Computed values

PtWSe4 in P3m1, no. 156 | GFN1-xTB (tight binding) | density of states within about 0.2 eV of the Fermi energy: 0.401 states/eV per atom
Sb2Te3 in R-3m, no. 166, biaxial ε∥ = -1%, (0001) plane | optB88-vdW (remark: without LO-TO splitting) | top zone-centre optical mode: 161 cm^-1 [experiment: unstrained Sb2Te3 (rhombohedral layered tetradymite type, R-3m): highest zone-centre phonon 165.3 cm⁻¹ (single crystal, 300 K, Raman spectroscopy)]
Sc2BaSi2O8 in P-3, no. 147 | rigid-ion Morse (force field) (remark: doubtful: it relaxed to a cell whose proportions differ from the given one's by over 8%) | lowest optical phonon frequency at Γ (imaginary shown as negative): 83.98 cm^-1
GeBiSbS4 in I-4m2, no. 119 | DFT-PBEsol | mean atomic volume: 23 A^3/atom
Mo2WN3 in P-6m2, no. 187 | DFT (LDA) (remark: doubtful: it includes the strain energy of another functional's geometry) | ΔHf: -1.0 eV/atom
L10 FeNi in P4/mmm, no. 123, biaxial ε∥ = -1.2%, (001) plane | DFT-PBEsol | net spin moment: 1.6 μ_B/atom [experiment: unstrained Fe0.5Ni0.5 (alloy, Fm-3m): saturation moment per atom 1.65 μB (magnetisation)]
PbSiCTe in R3m, no. 160, at a pressure of 2 GPa | rVV10 | mean atomic volume: 26 A^3/atom
Pb6SeS2Te3 in P31m, no. 157, fixed Hg6SeS2Te3 cell | PET-OMat-S (machine-learned potential) (remark: without LO-TO splitting) | top zone-centre optical mode: 204 cm^-1